Computed values

HSE06 predicts that Cd₂ZnTe₃ (P3m1) (-0.5% (0001) biaxial strain) has a lowest zone-centre optic mode frequency (negative when imaginary) of 29.03 1/cm. PBEsol predicts that KNaMg₂Bi₂ (P4mm) (remark: without LO-TO splitting) has an ω_max(Γ) of 253 1/cm. vdW-DF2 predicts that BiSb₃SeTe₅ (R3m) has a ΔEf of -0.2 eV per atom. HSE06 gives Ga₂AlN₃ (I4̄m2) (under 5 GPa) a calculated band-gap energy of 3.9 eV. In experiments on Ga2AlN3 (alloy, P63mc), the band gap is 4.09 eV (film, photoluminescence peak). HSE12s gives Ta₂NbSn₃Se₆ (P6̄2m) an ω_max(Γ) of the simulation cell of 315.5 1/cm. AM05 predicts that SrCa₂P₂ (P3̄m1) has a CBM effective mass of 0.67 m₀. HISS predicts that VNb₂ (I4/mmm) has a density of electronic states g(E) within roughly 0.2 eV on either side of the Fermi level of 1.185 states/eV per atom and an average Fermi velocity of 4.672 10⁵ m/s. PBEsol predicts that rocksalt silver monoiodide has a ν_VRH of 0.365, a vL (polycrystal) of 3.004 km/s, a transverse elastic wave velocity in the polycrystal of 1.385 km/s and a Debye temperature derived from elastic moduli of 155.2 K. When AgI (B3, F-43m) is measured, the transverse speed of sound is 0.86 km/s (polycrystal). When AgI (phase not stated) is measured, the longitudinal speed of sound is 2.29 km/s (298 K) and the Debye temperature is 134 K. When AgI (wurtzite, P63mc) is measured, the Poisson's ratio is 0.413 (298 K, Hill average of measured single-crystal constants, ultrasonic pulse). r2SCAN predicts that Ag₃Cd₂BiO₆ (C2/m) has a lattice parameter a of 5.834 Å, a lattice parameter b of 10.14 Å, a c of 6.687 Å, a D_calc of 7.523 g/cm³, a mean nearest-neighbour distance of 2.116 Å and a lattice angle β of the conventional cell of 107.8 °. PBEsol predicts that GaAl2P3 (Imm2) (+1% biaxial strain in the (001) plane) has a lattice parameter a of 3.901 Å, a lattice parameter b of 11.70 Å, a c of 5.403 Å, a D_calc of 2.917 g/cm³, a mean nearest-neighbour distance of 2.371 Å and a shortest center-to-vertex distance in the Al coordination polyhedron of 2.373 Å. r2SCAN predicts that Ti₆PdAs₂ (P6̄2m) has a density of electronic states g(E) within roughly 0.2 eV on either side of the Fermi level of 0.760 states/eV per atom. PET-OMAD-S (machine-learned potential) predicts that Ga₅P₄Sb (Cm) has a bulk modulus B of 71 GPa. mBEEF gives LiAgPb₂I₆ (R3) (under 8 GPa) an average volume per atom of 31 Å³/atom. rVV10 gives TlTeH (P1̄) (+0.8% (100) biaxial strain) an average volume per atom of 30 Å³/atom. HSE06 predicts that SrAg₂Al (R3m) has an average volume per atom of 26 Å³/atom. r2SCAN predicts that LaNiBi (F4̄3m) ([001]–[110] shear strain: +2.4%) has a total energy per atom referenced to zero strain of 1.196 meV/atom and a shear stress τ of 0.634 GPa. mBEEF predicts that HfZrPtS₆ (P3m1) (remark: doubtful: it includes the strain energy of another functional's geometry) has a ΔEf of -1.3 eV per atom. r2SCAN+D3(BJ) predicts that HfSnS₄ (P3̄m1) (+0.5% (0001) biaxial strain) has a lattice parameter a of 3.657 Å, a c of 11.78 Å, a D_calc of 5.181 g/cm³, a mean nearest-neighbour distance of 2.555 Å, a shortest center-to-vertex distance in the Sn coordination polyhedron of 2.568 Å and a largest Sn–ligand distance in the first coordination shell of 2.568 Å. PBEsol predicts that Na₂YSbSe₄ (P2/m) has a directionally averaged hole effective mass (harmonic mean) of 0.378 m₀, an isotropic shear modulus μ (Hill approximation) of 24.44 GPa, a VRH-averaged elastic modulus E of 60.94 GPa, a ν_VRH of 0.247 and a vL (polycrystal) of 3.923 km/s. r2SCAN gives Cu₂Co₂PtNi (P4/mmm) (-1% (001) biaxial strain) a lattice parameter a of 2.574 Å, a c of 10.72 Å, a D_calc of 11.66 g/cm³, a mean nearest-neighbour distance of 2.510 Å, a shortest center-to-vertex distance in the Co coordination polyhedron of 2.535 Å and a largest Co–ligand distance in the first coordination shell of 2.649 Å. PBEsol+U+D4 gives CaCu₂SiO₄ (I4̄2m) (remark: doubtful: it relaxed to a cell whose proportions differ from the given one's by over 8%) a Debye temperature derived from elastic moduli of 376.4 K. HSE06 predicts that NbCo₂Pt (Fm3̄m) (remark: doubtful: the cell is unstable against strain in DFT) has an isotropic shear modulus μ (Hill approximation) of 83.99 GPa, a VRH-averaged elastic modulus E of 222.2 GPa, an elastic constant C11 of 249.1 GPa, an elastic constant C12 of 189.5 GPa, an elastic constant C44 of 162.6 GPa and a ν_VRH of 0.323. r2SCAN+SOC predicts that ZrAlGa₂ (P4/mmm) has an average volume per atom of 17 Å³/atom. PBEsol predicts that InGaSTe2 (Cc) has a CBM effective mass of 0.26 m₀.